Crystal & Space group & Case & Theory & Remark & Result & observed \\
\hline
HfZrAl & P63/mmc & - & MACE-MPA-0 (machine-learned potential) & - & enthalpy of formation -0.3 eV atom⁻¹ & - \\
C20H12Br2N4O4 & Cc & - & HSE06+D3(BJ) & doubtful: it includes the strain energy of another functional's geometry & enthalpy of formation -0.1 eV atom⁻¹ & - \\
Co2Pt7 & P-31m & - & EAM (force field) & - & average volume per atom 14 Å^3/atom & - \\
SiH4 & I-43m & - & r2SCAN0 & - & optical absorption threshold at 10 per micron 9.304 eV; reflectivity R(λ = 589 nm) 4.206 %; n(589 nm) 1.516; k at 589 nm 0.000; n(193 nm) 1.701; k at 193 nm 0.000 & - \\
InS & Pnnm & +3.38% shear strain between [010] and [100] & DFT-LDA & doubtful: it relaxed to a cell whose proportions differ from the given one's by over 8% & computed smallest valence-to-conduction band gap at the same k-point 1.385 eV & unstrained InS (Pnnm): smallest direct gap 2.44 eV (single crystal, 300 K, optical measurements) \\
Cs2NpCl6 & Fm-3m & - & GGA-PBEsol & - & bulk modulus 10 GPa & - \\
tetragonal SiS2 & I-42d & at 3 GPa & DD-PBE0 & - & computed band gap Eg 4.1 eV & - \\
VTaSe4 & P2/c & - & HSE & doubtful & enthalpy of formation -0.8 eV atom⁻¹ & - \\